Computed values

Hf2ZrGeO8 in Amm2 by AM05 => calculated band-gap energy 2.53 eV
Ag2CuAl in P3m1, trigonal, 2.5 GPa by DFT-PBEsol => volume per atom 14.8 A^3/atom
CuCo2BiO4 in C2/m, monoclinic, 10 GPa by DFT-PBEsol => lattice constant a 12.54 angstrom, cell parameter along the b axis 2.885 angstrom, lattice parameter c 4.743 angstrom, D_calc 8.871 g/cm^3, mean nearest-neighbour distance 1.937 angstrom, shortest Cu–neighbor distance in the first coordination shell 2.100 angstrom
Al8Te4Se3S in P3m1, trigonal, (0001) plane strained biaxially by -3.6%, remaining dimensions unchanged by PBE+D3(BJ) => hole conductivity effective mass (directional harmonic mean) 0.315 m_0, elastic strain energy 25.54 meV/atom, mean in-plane normal stress in the tension-positive convention -4.402 GPa
Li2Fe2PAs in P4mm, tetragonal, (110) plane strained biaxially by +3%, remaining dimensions unchanged by MACE-MPA-0 (machine-learned potential) => elastic strain energy 10.73 meV/atom, mean in-plane normal stress in the tension-positive convention 3.728 GPa
YSc2AlN4 in C2, monoclinic by WC (remark: doubtful: the gap is so narrow that the bands may be inverted) => electron effective mass 0.26 m_0
InCuSn2 in P-6m2, hexagonal by DFT-PBE => enthalpy of formation 0.05 eV per atom
w-boron nitride in P6_3mc, hexagonal, ε_[0001] = +1.5%, uniaxial by GW (G₀W₀@PBE) => calculated lowest direct band-gap energy E_dir 10.05 eV [experiment: BN (hexagonal layered, P63/mmc): smallest direct gap 6.36 eV (film, 300 K, photocurrent excitation spectroscopy)]